DFT results

| Compound | Symmetry | Case | Theory | Remark | Result | expt. |
|---|---|---|---|---|---|---|
| platinum boride (Pt2B) | #123 | - | LDA | - | density of states within about 0.4 eV of the Fermi level 0.294 states/eV per atom | - |
| rubidium cobalt gallium fluoride (RbCoGaF6) | #163 | - | r²SCAN | - | density 3.726 g/cm³; mean distance to the nearest neighbour 2.017 Å; lattice constant a 5.276 Å; lattice constant c 12.13 Å | - |
| V6MnCo intermetallic | #65 | -0.75% biaxial strain in the (010) plane | PBEsol | - | density of states within about 0.4 eV of the Fermi level 0.855 states/eV per atom; energy relative to the unstrained cell 1.930 meV/atom; mean in-plane stress, positive in tension -3.530 GPa | - |
| VTi2Si3C6 | #156 | at 6 GPa | PET-OMat-S (machine-learned potential) | - | volume 11 Å³/atom | - |
| PbCdSTe | #160 | -1.5% biaxial strain in the (0001) plane | PBEsol | - | volume 26 Å³/atom | - |
| Au3Al | Immm | - | r²SCAN | - | energy of formation -0.2 eV/atom | - |
| Mn2PtPdNi2 | P4/mmm | - | rev-vdW-DF2 | - | energy of formation 0.0 eV/atom | - |
| Os4Rh5 | I4/mmm | - | HSE06 | - | volume 14 Å³/atom | - |
| silver vanadium selenide (Ag3VSe4) | #44 | - | SevenNet-l3i5 (machine-learned potential) | doubtful: it relaxed to a cell whose proportions differ from the given one's by over 8% | energy of formation -0.3 eV/atom | - |
| YGa4 | P21/m | - | HSE06 | - | volume 20 Å³/atom | - |
| Ti2Fe2RhPdAl2 | #115 | - | rVV10 | - | energy of formation -0.6 eV/atom | - |
| CH8AsN3O4 | P21/c | at 2 GPa | HSE06+D3 | - | calculated smallest direct gap 5.777 eV | - |
| Cs4RbAuO2Se | #123 | - | HSE06 | doubtful | hole mass (harmonic mean over directions) 1.766 m_e | - |
| cobalt lanthanum carbide (CoLa2C2) | #139 | - | AM05 | - | net moment 0.0 μB/atom | - |
| yttrium scandium indium oxide (Y5ScIn2O2) | #38 | - | r²SCAN | - | density of states within about 0.2 eV of the Fermi level 0.681 states/eV per atom | - |
| Mg4HfZrFe2Rh8 | #139 | - | PBEsol | - | volume 15 Å³/atom | - |
| Zn4SeTe2S | #8 | +0.8% uniaxial strain along [001] | SG4 | - | hole mass (harmonic mean over directions) 0.255 m_e; energy relative to the unstrained cell 0.287 meV/atom; uniaxial stress, positive in tension 0.545 GPa | - |
| Sr3NiN2O | #123 | -0.75% biaxial strain in the (001) plane | HSE06 | - | calculated band gap 2.5 eV | - |
| CuAu-ordered CuInS2 | - | - | WC | - | energy of formation -0.5 eV/atom | CuInS2 (I-42d): formation enthalpy -0.5744 eV/atom |
| Bi2Sb2Se3Te3 | #160 | R3m order with 0% unlike pairs | rev-vdW-DF2 | - | energy relative to the R-3m order with 0% unlike pairs 4.489 meV/atom | - |
| C3H8ClNO4 | #14 | at 4 GPa | PBEsol+D3(BJ) | - | calculated smallest direct gap 6.679 eV | - |
| SrMg2Ag2 intermetallic | #139 | - | HSE06 | - | energy of formation -0.2 eV/atom | - |
| C13H12N2O2 | #2 | at 1 GPa | r2SCAN+D3(BJ) | - | calculated smallest direct gap 2.529 eV | - |
| Pb2SnSiSb4 | I-4 | - | r²SCAN | - | energy of formation 0.2 eV/atom | - |